Computed values

With DFT-PBEsol, we obtain for Ag1 Al1 Zr2 (P4/mmm) (+1.5% uniaxial deformation along [110]) (remark: without LO-TO splitting) a maximum zone-center phonon frequency (no LO-TO splitting) of 300 cm^-1.

Experimentally, N2 Rb1 Ta1 (Pbca) has a band gap of 2.5 eV (powder, diffuse reflectance). Calculations on N2 Rb1 Ta1 (R-3m) with PBE0@PBE yield a computed energy band gap of 2.6 eV.

Calculations on Li1 N1 S1 Th1 (R-3m) (with the lattice vectors of LiThNSe) with DFT-PBEsol yield a lowest ω_opt(Γ) (< 0 if imaginary) of 89.01 cm^-1, a ⟨ε_∞⟩ of 6.242, a static refractive index n(0) averaged over directions of 2.498 and a birefringence Δn (n_e − n_o) of -0.103.

With DFT (LDA), we obtain for Cl6 Cr1 Mg1 (R-3) a net spin moment of 0.2 μB per atom.

With LAK, we obtain for Cd3 Pb1 Se4 (I-42m) (remark: doubtful: it includes the strain energy of another functional's geometry) a ΔE_f of -0.7 eV atom⁻¹.

Calculations on Br1 Cl3 K1 Na2 Tl1 (Pm) (ε_biax = +3% in the (001) plane) with hybrid DFT (HSE06) yield a computed energy band gap of 4.6 eV.

Calculations on Nb1 Si3 Ti2 (P-6m2) with MACE-MPA-0 (machine-learned potential) yield a lowest ω_opt(Γ) (< 0 if imaginary) of 89.74 cm^-1.

With HISS, we obtain for TaV2Si6 (C222) a computed energy band gap of 0.0 eV.

Calculations on LiTaS3 (R3c) with r²SCAN+D3(BJ)-ATM (remark: without LO-TO splitting) yield a maximum zone-center phonon frequency (no LO-TO splitting) of 468 cm^-1.

With PBEsol+DMFT, we obtain for Co4Pt (Immm) a largest local d moment surviving at long times in the paramagnet of 1.046 Bohr magnetons, a maximum instantaneous local moment of a d shell of 1.714 Bohr magnetons and a quasiparticle mass renormalization of 2.659.

Calculations on CaV2O6 (C2/m) with SCAN0 yield a computed energy band gap of 5.5 eV.

Calculations on Au4 Cu2 Hf1 Zn4 Zr1 (C2/m) with hybrid DFT (HSE06) yield a V/N of 17 Å3/atom.